Computed values

r2SCAN gives Cu1 Ir9 V2 (P4/mmm) a mean atomic volume of 13.8 A^3/atom.
r2SCAN predicts that Au2 Pd1 Sr6 (Pnnm) has a mean atomic volume of 41.0 A^3/atom.
r2SCAN predicts that Ni15AlSi4 (P4/mmm) has a mean atomic volume of 10.5 A^3/atom.
r2SCAN gives Mg1 Ni1 Sn2 (Cmmm) a mean atomic volume of 21.1 A^3/atom.
r2SCAN gives Pr5Ru19P12 (P-62m) a mean atomic volume of 15.3 A^3/atom.
r2SCAN predicts that Au3 Co1 Y4 (P4/mmm) has a mean atomic volume of 22.2 A^3/atom.
r2SCAN predicts that Bi6 F8 O5 (P1) has a mean atomic volume of 14.9 A^3/atom.
r2SCAN gives Pt1 S2 Te1 Y4 (P2/m) a mean atomic volume of 24.1 A^3/atom.
r2SCAN predicts that O8 Rb1 S2 Y1 (P-3) has a mean atomic volume of 16.5 A^3/atom.
r2SCAN gives Ag2 Au1 In1 Sr1 (Imm2) a mean atomic volume of 23.9 A^3/atom.
r2SCAN gives F4 Rb1 Rh1 (C2/c) a mean atomic volume of 15.0 A^3/atom.
r2SCAN gives Rb2BrF7 (C2/c) a mean atomic volume of 16.7 A^3/atom.
r2SCAN predicts that Hf1 Mg1 Pd3 (Cm) has a mean atomic volume of 16.4 A^3/atom.
r2SCAN predicts that As1 Pd6 Sn2 (P-62m) has a mean atomic volume of 16.5 A^3/atom.
r2SCAN predicts that TiCoNiZn (F-43m) has a mean atomic volume of 12.3 A^3/atom.
r2SCAN gives Eu1 O6 V2 (C2/m) a mean atomic volume of 14.7 A^3/atom.
r2SCAN predicts that Ir8 La1 Sr3 (R3m) has a mean atomic volume of 19.0 A^3/atom.
r2SCAN gives As2 Ba1 Pd5 (Immm) a mean atomic volume of 18.9 A^3/atom.
r2SCAN gives CoRh (P4/mmm) a mean atomic volume of 12.7 A^3/atom.
r2SCAN gives Ba1 Ir1 Zn3 (P4/nmm) a mean atomic volume of 23.1 A^3/atom.
r2SCAN+rVV10 predicts that C22H10Cl2F2O4 (P21/c) has a mean atomic volume of 10.9 A^3/atom.
r2SCAN predicts that Ti3Rh (Cmcm) has a mean atomic volume of 15.7 A^3/atom.
r2SCAN gives Ca1 Ge1 Si1 (R3m) a mean atomic volume of 23.1 A^3/atom.
r2SCAN gives Bi2 Co2 Hf7 (Imm2) a mean atomic volume of 20.9 A^3/atom.
r2SCAN+U+rVV10 predicts that C4H20Cl4CoN2O4 (P-1) has a mean atomic volume of 9.6 A^3/atom. As measured, C4H20Cl4CoN2O4 (P-1) has a volume of 9.86 Å³/atom (100 K, diffraction).
r2SCAN+rVV10 predicts that Na2 Nd1 Pm1 Te4 (P2/m) has a mean atomic volume of 32.6 A^3/atom.
r2SCAN+rVV10 predicts that Ba1 In2 La2 Se7 (Pbam) has a mean atomic volume of 27.6 A^3/atom.
r2SCAN gives Mg9 Y11 Zn4 (Cmmm) a mean atomic volume of 25.9 A^3/atom.
r2SCAN predicts that Ag1 Ce5 Sn3 (P6₃/mcm) has a mean atomic volume of 29.7 A^3/atom.
r2SCAN gives Ba2Pt5Cu5 (Pmmm) a mean atomic volume of 17.7 A^3/atom.
r2SCAN+rVV10 gives C₂₀H₃₆N₄O₄P₂S₄ (P-1) a mean atomic volume of 9.9 A^3/atom.
r2SCAN gives Mn3FeIr12 (P4/mmm) a mean atomic volume of 13.9 A^3/atom.